First-principles data

## Ge1 Pb3 S4 (Cm, #8), at 3 GPa
rev-vdW-DF2 results
conduction-band effective mass: 0.34 m_0

## InGa3Se2S2 (P3m1), at 6 GPa
HSE06@PBE results
theoretical Eg^dir: 2.058 eV

## Ge2 O6 Sn1 (C222, #21)
HSE06@PBE results
theoretical VBM–CBM gap: 4.37 eV

## PbCu2S2 (I4/mmm)
PBE0 results
theoretical VBM–CBM gap: 1.60 eV

## C4 Si3 Sn1 (P-43m, #215), -3.6% axial strain along [111] at fixed cross-section
LDA results
static k value: 11.3

## Nb1 Se2 Te6 W3 (Pm, #6)
PBE+D3(BJ) results
electronic DOS in a window of about ±0.4 eV centered on the Fermi energy: 0.316 states/eV per atom

## C1 N2 Nb1 Ta2 (Imm2, #44), -1% (001) biaxial strain
PBE results
unit cell dimension a: 5.812 Å
b lattice parameter: 9.139 Å
c-axis lattice parameter: 5.262 Å
mass density: 11.76 g cm⁻³
average nearest-neighbor distance: 2.093 Å
shortest C–X distance (X in the first shell): 2.088 Å

## Cr5 Te8 (P-3m1, #164)
LAK results
net magnetization: 1.11 μ_B/atom
experimental value: CrTe1.6 (alloy, C2/m): saturation moment per atom 0.9231 μB (saturation magnetization)